- WMoCuAl5 (P4/mmm), +0.8% biaxial strain in the (001) plane: GGA-PBEsol calculated band gap 0.00 eV
- Fe2CoPd (P4/mmm): RPBE magnetization M 1.95 μB/atom
- InAlO3 (R3c): GGA-PBE c33 242.3 GPa, c44 83.52 GPa
- TaNbN (Cm, No. 8), +4.5% isotropic strain within the (001) plane: GGA-PBE calculated band gap 0.00 eV
- monoclinic HfO2 (P21/c), -0.5% biaxial strain in the (100) plane: GGA-PBE lattice constant a 5.187 angstrom, b lattice parameter 5.191 angstrom, unit cell dimension c 5.316 angstrom, calculated density 9.910 g/cc, average nearest-neighbour interatomic distance 2.091 angstrom, shortest Hf nearest-neighbour distance 2.057 angstrom; vs observed: HfO2 (P21/c): a = 5.117, b = 5.175, c = 5.291 Å (on the paper's own axes); unstrained HfO2 (monoclinic, P21/c): density 10.3 g/cm³ (powder)
- ordered Sn1.5Si0.5C (P3m1, No. 156), +2.4% isotropic strain within the (0001) plane: DFT-LDA average DOS within approximately ±0.2 eV of the Fermi level 0.331 states/eV per atom
- SnSi3Ge4 (Amm2), +2.4% biaxial strain in the (001) plane, other dimensions held: r²SCAN energy difference ΔE with respect to the unstrained lattice 13.34 meV atom⁻¹, average of the two in-plane principal stresses (tension taken as positive) 3.810 GPa
- B2 indium bismuthide: GGA-PBE average DOS within approximately ±0.2 eV of the Fermi level 0.620 states/eV per atom, average Fermi velocity 10.96 10⁵ m/s, energy per atom referenced to the F-43m structure 58.61 meV atom⁻¹
- θ-alumina, strained +1.5% in shear between [010] and [100]: PET-OMAD-S (machine-learned potential) energy difference ΔE with respect to the unstrained lattice 0.793 meV atom⁻¹, σ_shear 1.785 GPa
- NbO2, sheet: GGA-PBEsol lattice constant a 2.947 angstrom, average nearest-neighbour interatomic distance 2.064 angstrom, thickness excluding van der Waals radii 2.338 angstrom
- SnSe (F-43m): WC (remark: doubtful: it includes the strain energy of another functional's geometry) total energy with respect to the NaCl-type structure 373.7 meV atom⁻¹
- ordered Ni2Ge0.75Si0.25 (Imm2, No. 44): GGA-PBEsol lattice constant a 3.946 angstrom, b lattice parameter 9.983 angstrom, unit cell dimension c 6.844 angstrom, calculated density 8.814 g/cc, average nearest-neighbour interatomic distance 2.340 angstrom, shortest Ni nearest-neighbour distance 2.249 angstrom
- Sn2PbSiGe4 (Pm, No. 6): r2SCAN+rVV10 E_f 0.16 eV atom⁻¹
- h-boron nitride, ε_[11-20] = -2%, uniaxial: rev-vdW-DF2 energy difference ΔE with respect to the unstrained lattice 9.811 meV atom⁻¹, uniaxial stress (tension positive) -17.57 GPa
- Ge2PBr, sheet, biaxial in-plane strain ε = -2%: DFT-LDA lowest Γ-point phonon frequency excluding acoustic modes (imaginary reported as negative) 41.91 cm^-1
- Cu5Pb2O6 (P-31m, No. 162): SevenNet-0 (machine-learned potential) E_f -0.63 eV atom⁻¹
- InGaSSe (P-3m1, No. 164), biaxially strained by +3.6% in the (0001) plane, cell otherwise fixed: PBE+D3(BJ) calculated band gap 0.21 eV
- scandium (R-3m, No. 166), -1% isotropic strain within the (0001) plane: GGA-PBEsol V/N 23.2 A^3/atom; vs observed: unstrained Sc (P63/mmc): volume 24.97 Å³/atom (diffraction)
- YInAl2O6 (Cm, No. 8): GGA-PBEsol mean distance d_avg of the 6 nearest atoms from the Y site 2.241 angstrom
- Sc2AlN3 (Immm, No. 71), -1.5% isotropic strain within the (001) plane: r2SCANh calculated band gap 1.43 eV
- InSbOF5 (C2/m, No. 12), strained +2.25% in shear between [001] and [010]: GGA-PBEsol m_e* 0.38 m₀
- CrBO3 (R-3c), spins ferromagnetic: GGA-PBEsol max. atomic spin moment m_s 2.421 μB
- BiSb3Se6 (R3m, No. 160): PET-OMat-S+D3(BJ) (machine-learned potential) Hill-averaged shear modulus G_H 19.87 GPa, modulus of elasticity (Hill average) 51.28 GPa, c11 79.78 GPa, c12 26.69 GPa, c13 27.72 GPa, c33 51.26 GPa
- FeNi5 (P-3m1, No. 164), at 8 gigapascals: EAM (force field) V/N 10.4 A^3/atom